DFT results

formula	space group	theory	bulk modulus [GPa]	experiment
triclinic Sr3HfSn12O16	P1	DFT (r2SCAN)	32	-
orthorhombic TmPd2Si	Pnma	DFT (r2SCAN)	143	-
beta-InSe	P63/mmc	DFT-LDA	30	InSe (3-layer polytype, R3m): bulk modulus 35 GPa (ultrasonic measurement)
monoclinic Ga2Ge2O7	C2/c	DFT (r2SCAN)	105	-
triclinic LaBN2	P-1	r²SCAN+rVV10	133	-
monoclinic Li3Ta12O31	Pm	DFT (r2SCAN)	163	-
Li3AsO4	Pmn21	r²SCAN+rVV10	74	-
hexagonal Zr2Fe3Al	P63/mmc	r²SCAN+rVV10	133	-
orthorhombic Sc6Co5	Immm	DFT (r2SCAN)	88	-
Ti6ZnGa	Pm-3	DFT (r2SCAN)	116	-
tetragonal CuZn2AlS4	I-42m	DFT (r2SCAN)	83	-
Zr3TiN4	R-3m	DFT (PBEsol)	273	-